Calculated properties

Within HSE06, ordered Sc0.25In0.5Al0.25N [R-3m] (+1.2% biaxial strain in the (0001) plane) is found to have a calculated minimum vertical band gap of 2.942 eV.

Within PBEsol, SrMg5Sb4 [P-3m1] is found to have a cell volume per atom of 27.8 Å³ per atom.

As measured, unstrained HfGe2 (Cmcm) has a volume of 18.03 Å³/atom (diffraction). HfGe2 [Cmcm] (-0.75% biaxial strain in the (001) plane) was studied in PET-MAD-S 1.6 (machine-learned potential), where its cell volume per atom equals 17.6 Å³ per atom.

Within r²SCAN+D3(BJ)-ATM, SrCuGe [P6_3/mmc] (+1.6% biaxial strain in the (11-20) plane) is found to have a cell volume per atom of 23.5 Å³ per atom.